DFT results

thallium aluminum oxide (TlAlO$_2$) (space group Fd$\bar{3}$m, No. 227), on the lattice of CsAlO2
functional: DFT-PBEsol
remark: without LO-TO splitting
maximum zone-center phonon frequency (no LO-TO splitting): 902 cm-1

ordered TiGa$_{0.5}$Al$_{0.5}$ (space group Cmmm, No. 65), +0.75% uniaxial strain along [010]
functional: PET-OMat-S (machine-learned potential)
remark: without LO-TO splitting
maximum zone-center phonon frequency (no LO-TO splitting): 316 cm-1

TaVS5 (space group Pmm2)
functional: PET-MAD-S 1.6 (machine-learned potential)
remark: without LO-TO splitting
maximum zone-center phonon frequency (no LO-TO splitting): 609 cm-1

HfO2 (space group P42/nmc)
functional: DFT-PBEsol
remark: without LO-TO splitting
maximum zone-center phonon frequency (no LO-TO splitting): 665 cm-1
observed: HfO2 (P21/c): highest zone-centre phonon 773 cm⁻¹ (Raman scattering)

magnesium cadmium zinc sulfide (MgCd$_2$ZnS$_4$) (space group Pm, No. 6)
functional: r²SCAN+D4
remark: without LO-TO splitting
maximum zone-center phonon frequency (no LO-TO splitting): 344 cm-1

ordered Ga$_{0.5}$Al$_{1.5}$S$_3$ (space group R3, No. 146), -0.8% biaxial strain in the (0001) plane
functional: DFT-PBE
remark: without LO-TO splitting
maximum zone-center phonon frequency (no LO-TO splitting): 393 cm-1

GeZnO$_2$ (space group Pmn2$_1$, No. 31)
functional: MACE-MPA-0 (machine-learned potential)
remark: without LO-TO splitting
maximum zone-center phonon frequency (no LO-TO splitting): 567 cm-1

MnFe intermetallic (space group P4/mmm, No. 123), +2.4% uniaxial strain along [001]
functional: DFT-PBEsol
remark: doubtful; without LO-TO splitting
maximum zone-center phonon frequency (no LO-TO splitting): 171 cm-1